First-principles data

* Ta2InC (R3m), on the lattice of Hf2InC: r2SCAN min. optical phonon freq. at Γ (imag. as negative) 56.59 cm^-1
* zinc hexafluorotitanate (C2/m): PBEsol total (electronic + ionic) dielectric constant 8.8
* SrCa2Zr3N6 (C2/m): MS2 (remark: doubtful: it includes the strain energy of another functional's geometry) mixing enthalpy with respect to R-3m CaZrN2 and R-3m SrZrN2 14.96 meV/atom
* Ca2Au2AsP (C2/m): PBEsol bulk modulus B 74 GPa
* H2ScBr5 (P1): PET-OMat-S+D3(BJ) (machine-learned potential) formation energy from the elements -1.18 eV per atom
* TiInSeS (R3m): HSEsol computed E_gap 0.00 eV
* Cu3O (P-31m), at 12 GPa: HISS min. optical phonon freq. at Γ (imag. as negative) 111.8 cm^-1
* CuCN2 (Cmcm): HSE06 (remark: doubtful: it relaxed to a cell whose proportions differ from the given one's by over 8%) formation energy from the elements 0.50 eV per atom
* Mg2Mn5STe6 (R3m), on the lattice of Mg2Zn5STe6: HSE06 magnetization M 1.79 μB per atom
* Co2FeAl (Fm-3m), -0.75% uniaxial strain along [111]: EAM (force field) mean atomic volume 12.1 Å^3/atom
* ordered In0.5Ga0.5 (P-6m2): r2SCAN computed E_gap 0.00 eV
* ordered TiCuIn0.5Ga0.5 (P-6m2): OFR2 density of states within about 0.2 eV of the Fermi energy 0.913 states/eV per atom
* ordered Ga0.2Al0.8P (I-4), +0.8% biaxial strain in the (001) plane: r2SCAN unit-cell edge length a 8.716 Å, c-axis lattice parameter 5.426 Å, density 2.679 g/cc, average nearest-neighbor distance 2.374 Å, minimum first-shell distance around Ga 2.375 Å, d_max from Ga to its first coordination shell 2.375 Å
* ordered Ge0.1Si0.9 (R3m): GFN1-xTB (tight binding) G_VRH 44.86 GPa, Hill-averaged Young's modulus 114.1 GPa, elastic modulus C11 149.8 GPa, elastic modulus C12 53.98 GPa, elastic modulus C13 45.65 GPa, elastic modulus C33 157.6 GPa
* potassium niobate (Amm2), +2.4% biaxial strain in the (001) plane, other dimensions held: WC elastic strain energy 16.99 meV/atom, mean biaxial stress (tension positive) 8.228 GPa
* Y3Sc2InN6 (Cmmm): SG4 computed E_gap 0.33 eV
* RbMgSbCl6 (P312): PET-OMAD-S+D3(BJ) (machine-learned potential) (remark: without LO-TO splitting) top zone-centre optical mode 302 cm^-1
* In4SeS5 (Cm): PET-MAD-S 1.6+D3(BJ) (machine-learned potential) maximum zone-centre vibrational frequency of the computational cell 319.6 cm^-1, mixing enthalpy with respect to Cm In2S3 and Cm In2Se3 4.316 meV/atom
* ordered LaSn0.25Ge0.75 (Cm), -3% biaxial strain in the (010) plane: PET-OMat-S (machine-learned potential) mean atomic volume 27.6 Å^3/atom
* ordered In0.5Al2.5N2As (R3): r²SCAN+D3(BJ) computed E_gap 1.04 eV
* arsenic selenide (P-3m1), at 2 GPa: HSE06+D3 computed minimum direct energy gap 0.794 eV; vs measured: As2Se3 (phase not stated) at ambient pressure: smallest direct gap 2.2 eV (single crystal, optical absorption and photoconduction)
* Ga2S2Te (Cc): B1WC computed E_gap 2.68 eV
* Ta4Mo3 (P6/mmm): LDA density of states within about 0.4 eV of the Fermi energy 0.813 states/eV per atom
* B20 MnSi (P213), +2.25% biaxial strain in the (001) plane: HSE06 (remark: doubtful) min. optical phonon freq. at Γ (imag. as negative) 125.7 cm^-1
* ordered Pd3In1.5Ga0.5Hf (Cmmm): r2SCAN unit-cell edge length a 4.646 Å, unit-cell parameter b 13.70 Å, c-axis lattice parameter 6.522 Å, density 11.28 g/cc, average nearest-neighbor distance 2.750 Å
* copper(III) fluoride (C2/m), -1.6% biaxial strain in the (001) plane: PBEsol+D3(BJ) magnetization M 0.50 μB per atom
* BaPb2F6 (Immm), at 10 GPa: PBEsol (remark: without LO-TO splitting) top zone-centre optical mode 359 cm^-1
* ordered CdS0.25Se0.5Te0.25 (Cm): HSE06 mean bond length at the Cd site for 4-fold coordination 2.680 Å
* BaWF6 (Fm-3m), +2% uniaxial strain along [001]: optB88-vdW (remark: doubtful: the average over energy may be far from the value at the Fermi level itself, and can even change the other way) density of states within about 0.2 eV of the Fermi energy 1.951 states/eV per atom
* tin(IV) iodide (P-43m): r²SCAN+D3(BJ) mean atomic volume 46.6 Å^3/atom; vs measured: SnI4 (Pa-3): volume 46.07 Å³/atom (diffraction)
* VMo5Ni2 (P-4m2): PET-OMat-S (machine-learned potential) polycrystalline shear wave velocity 3.006 km s⁻¹, Θ_D (elastic) 414.2 K
* MgAg2ZrSe4 (I-42m): r2SCAN (remark: without LO-TO splitting) top zone-centre optical mode 265 cm^-1